Task: estimate the r2SCAN result for Ag5Ga7 (C2/m).
Answer: volume per atom 18 Å³/atom

Task: estimate the r2SCAN+U result for Ca2Mn2Si4O11(OH)4·2H2O (C2).
Answer: elastic tensor component C46 0.0 GPa

Q: What does r2SCAN give for CrMnCo2 (I4/mmm)?
A: The first-neighbor distance r(Co–Co) is 2.49 Å and the NN Cr–Mn separation is 2.49 Å.

Q: What does r2SCAN give for Ni3Rh2Ir2 (C2/m)?
A: The saturation magnetization is 0.36 T and the spin polarization at EF is -2 %.

Task: estimate the r2SCAN+rVV10 result for CuSbTe (C2/m).
Answer: CIELAB lightness L* 74, CIELAB a* -3, b* coordinate in CIELAB colour space -1 and colour coordinate C* (CIELAB) 3

Q: What does r2SCAN give for Na2UTiO6 (R3)?
A: The energy separation ΔE to the next valence band is 0.16 eV.

Task: estimate the r2SCAN+rVV10 result for Cs2In2Br5 (Ima2).
Answer: volume per atom 41 Å³/atom

Q: What does r2SCAN give for Zr5GeBi3 (P6_3/mcm)?
A: The Zr-4d N(EF) per eV per Zr atom is 0.77, the Ge-4s N(EF) per eV per Ge atom is 0.007, the Ge-4p N(EF) per eV per Ge atom is 0.16, the Bi-6s N(EF) per eV per Bi atom is 0.021 and the Bi-6p N(EF) per eV per Bi atom is 0.11.

Q: What does r2SCAN+rVV10 give for PdCrTe6 (P-1)?
A: The ρλ product along the least favorable axis is 55.5 ×10⁻¹⁶ Ω m².

Task: estimate the r2SCAN result for Fe2Pd9Sb (P4/mmm).
Answer: volume per atom 15 Å³/atom

Task: estimate the r2SCAN result for MgCuAg2 (I-4m2).
Answer: CIELAB lightness L* 93, CIELAB a* -1, b* coordinate in CIELAB colour space 34 and colour coordinate C* (CIELAB) 34

Task: estimate the r2SCAN+rVV10 result for C20H20Cl2N4PtS4 (P-1).
Answer: EFG Vzz (Cl) -2.44 ×10²¹ V/m², electric field gradient asymmetry η at the chlorine nucleus 0.34, magnitude of the Cl quadrupole coupling constant 4.82 MHz and frequency of the uppermost Cl NQR line 2.45 MHz

Task: estimate the r2SCAN result for AgRuO3 (R-3c).
Answer: avg. Bader charge (Ag) 0.79 e, avg. Bader charge (Ru) 2.07 e and avg. Bader charge (O) -0.95 e

Task: estimate the r2SCAN+U+rVV10 result for Al2VCl8 (C2/c).
Answer: shear modulus 7.5 GPa, Young's modulus (Y) 18.7 GPa, lateral contraction ratio ν 0.25, volumetric mass density 2.34 g/cm^3, bulk modulus of elasticity 11.4 GPa and universal anisotropic index 1.9

Task: estimate the r2SCAN result for VMoPt2 (Cmmm).
Answer: ρλ product along the least favorable axis 13.2 ×10⁻¹⁶ Ω m²

Task: estimate the HSE06 result for Na2SrTa2O7 (I4/mmm).
Answer: computed lowest direct bandgap 4.08 eV, computed band gap in the presence of spin-orbit coupling 3.61 eV and computed SOC-corrected minimum direct gap 4.01 eV

Q: What does HSE06 give for ordered CdTe0.2Se0.8 (P3m1)?
A: The computed band gap is 0.9 eV.
Experimentally, CdTe0.2Se0.8 (alloy, P63mc) has a band gap of 1.56 eV (film, optical absorption).

Q: What does r2SCAN+rVV10 give for RbTlCu2I4 (I222)?
A: The avg. Bader charge (Rb) is 0.82 e, the avg. Bader charge (Tl) is 0.61 e, the avg. Bader charge (Cu) is 0.30 e and the avg. Bader charge (I) is -0.51 e.

Q: What does r2SCAN give for Mg2Pd3 (C2/m)?
A: The electron occupation of the 4d subshell per palladium atom is 9.6 and the normalized first moment of the occupied Pd 4d projected density of states about EF is -2.84 eV.

Q: What does r2SCAN+U give for RbVCl2F (P4/mmm)?
A: The volume per atom is 22 Å³/atom.

Q: What does r2SCAN give for TiVMoZn (P4mm)?
A: The Ti-3d N(EF) per eV per Ti atom is 0.83, the V-3d N(EF) per eV per V atom is 1.22, the Mo-4d N(EF) per eV per Mo atom is 0.47 and the Zn-3d N(EF) per eV per Zn atom is 0.020.

Q: What does r2SCAN give for EuAg (Pnma)?
A: The volume per atom is 29 Å³/atom.
Measurements on it find a volume of 29.95 Å³/atom (diffraction).

Task: estimate the r2SCAN result for Cu3TeS3Cl (R3m).
Answer: EFG Vzz (S) 16.7 ×10²¹ V/m², electric field gradient asymmetry η at the sulfur nucleus 0.33, magnitude of the S quadrupole coupling constant 28.1 MHz, frequency of the uppermost S NQR line 14.3 MHz, EFG Vzz (Cl) -7.94 ×10²¹ V/m² and electric field gradient asymmetry η at the chlorine nucleus 0.00

Task: estimate the r2SCAN+U result for K2FeF5 (C2/m).
Answer: electron occupation of the 3p subshell per potassium atom 6.0, occupied K 3p band center relative to the valence band maximum -9.95 eV, electron occupation of the 3d subshell per iron atom 5.5, occupied Fe 3d band center relative to the valence band maximum -4.83 eV, electron occupation of the 2p subshell per fluorine atom 5.7 and occupied F 2p band center relative to the valence band maximum -1.84 eV

Task: estimate the r2SCAN+rVV10 result for Fr2PtSb2 (Cmcm).
Answer: avg. Bader charge (Fr) 0.72 e, avg. Bader charge (Pt) -0.86 e and avg. Bader charge (Sb) -0.29 e

Task: estimate the r2SCAN+rVV10 result for ordered In0.5Al0.5Se (P-1).
Answer: computed rate of change of the minimum vertical gap with the natural logarithm of volume 4.90 eV and bulk modulus of elasticity 19.8 GPa

Q: What does r2SCAN give for Na2Ti3O7 (P2_1/m)?
A: The electron occupation of the 3d subshell per titanium atom is 2.0, the occupied Ti 3d band center relative to the valence band maximum is -2.66 eV, the electron occupation of the 2p subshell per oxygen atom is 4.9 and the occupied O 2p band center relative to the valence band maximum is -1.84 eV.

Task: estimate the r2SCAN result for Sc4Pd2Ga (R-3m).
Answer: electron occupation of the 3d subshell per scandium atom 1.8, normalized first moment of the occupied Sc 3d projected density of states about EF -1.94 eV, electron occupation of the 4d subshell per palladium atom 9.2, normalized first moment of the occupied Pd 4d projected density of states about EF -3.88 eV, electron occupation of the 4s subshell per gallium atom 1.3 and normalized first moment of the occupied Ga 4s projected density of states about EF -6.48 eV

Task: estimate the r2SCAN+rVV10 result for C4H7LiO2 (P21/c).
Answer: electron occupation of the 1s subshell per hydrogen atom 0.8, occupied H 1s band center relative to the valence band maximum -4.19 eV, electron occupation of the 2p subshell per carbon atom 2.9, occupied C 2p band center relative to the valence band maximum -3.84 eV, electron occupation of the 2p subshell per oxygen atom 4.8 and occupied O 2p band center relative to the valence band maximum -2.45 eV

Q: What does r2SCAN give for Tm2Si2O7 (C2/m)?
A: The electron effective mass is 0.51 mₑ.

Q: What does r2SCAN+rVV10 give for Tl2HgPaI6 (R3)?
A: The net magnetization is 0.1 μB per atom.

Task: estimate the r2SCAN result for half-Heusler HoPtBi.
Answer: E_f -1.2 eV per atom